Calculated properties

* tetragonal MnCo3Pt2Ni2 (No. 115), 12 GPa: HSE calculated band gap 0.00 eV
* InAl2B2As5 (C2), Cm order with 53% unlike pairs: MACE-MPA-0 (machine-learned potential) energy relative to the Cm order with 37% unlike pairs -27.80 meV/atom
* monoclinic silver carbonate, -1.5% uniaxial deformation along [100]: LAK calculated band gap 0.92 eV [experiment: Ag2CO3 (P21/m): optical gap = 2.36 eV (from a Tauc plot for an indirect gap, at an unstated temperature, by diffuse reflectance, on a powder)]
* monoclinic NiTi2Ge2 (No. 12): SevenNet-l3i5 (machine-learned potential) lowest optical phonon at the zone centre (negative if imaginary) 76.49 cm⁻¹
* tetragonal ZrSnO4 (No. 113): HSE volume 12.4 Å³ per atom
* monoclinic Ag3POTe3 (No. 8): GGA-PBEsol density of states within about 0.2 eV of the Fermi level 0.028 states/eV per atom
* monoclinic Na3Nb2S11 (No. 15): GGA-PBEsol hole mass (harmonic mean over directions) 1.783 m_e, shear modulus (Hill average) 6.56 GPa, Young's modulus (Hill average) 16.87 GPa, Poisson's ratio (Hill average) 0.285, longitudinal speed of sound in a polycrystal 2.864 km/s
* cubic LiHfRhSn (No. 216): HSE (remark: doubtful) mean electron mass 2.08 electron masses